According to HSE06, the Hf$_4$RuRh$_3$ (100) surface (space group I4/mmm, tetragonal) (film 11.3 angstroms in thickness) has a work function of 4.3 eV.

According to GAM, Cu$_6$InSi (space group Pmm2, orthorhombic) has a density of states within about 0.4 eV of the Fermi level of 0.285 states/eV per atom.

According to HSE06, KAsF$_6$ (space group C2/m, monoclinic) has a volume of 16 Å³ per atom. Measurements on KAsF6 (R-3) find a volume of 14.17 Å³/atom (291 K, diffraction).

At the DD-RSH-CAM level, ZnAu2F8 (space group P21/c) shows a calculated widest gap near the Fermi level of 7.755 eV and a calculated gap between filled and empty levels of 7.755 eV.

According to r2SCAN+rVV10, the SrRuFeO$_6$ (11$\bar{2}$0) surface (space group P312, trigonal) (film 5.0 angstroms in thickness) has a surface energy of 0.7 J/m².

According to BEEF-vdW, Mo$_2$Ni$_{11}$PdZn$_2$ (space group I4/mmm, tetragonal) has a density of states within about 0.4 eV of the Fermi level of 0.848 states/eV per atom and an energy of mixing from MoPd6Zn and MoNi6Zn in the P4/mmm structure of 41.98 meV/atom.

According to HSE06, Se$_\text{S}$ (site 1 of 2) in Zn$_7$S$_2$Te$_5$ (space group R3m, rhombohedral) (25% Se doping) has a calculated widest gap near the Fermi level of 1.281 eV and a calculated gap between filled and empty levels of 1.281 eV.

According to GGA-PBEsol, Cu$_3$In (space group C2/m, monoclinic) has a density of states within about 0.4 eV of the Fermi level of 0.283 states/eV per atom.